Ba2Fe2OSe2F2 (I4/mmm): calculated and measured properties

Volume
- expt.: 19.08 Å³/atom (293 K, diffraction)
- calculated, SevenNet-l3i5 (machine-learned potential): 20.17 Å³/atom
- calculated, HSE06: 19.36 Å³/atom
- calculated, LDA: 17.73 Å³/atom
- calculated, optB88-vdW: 19 Å³/atom
- calculated, r2SCAN: 19.09 Å³/atom
- calculated, PBEsol: 18.3 Å³/atom
- calculated, CHGNet 0.3.0 (machine-learned potential): 20.07 Å³/atom

Lattice constant a
- expt.: 4.195 Å (293 K, X-ray diffraction)
- calculated, PBEsol: 4.109 Å
- calculated, r2SCAN: 4.173 Å

Lattice constant c
- expt.: 19.522 Å (293 K, diffraction)
- calculated, PBEsol: 19.5 Å
- calculated, r2SCAN: 19.73 Å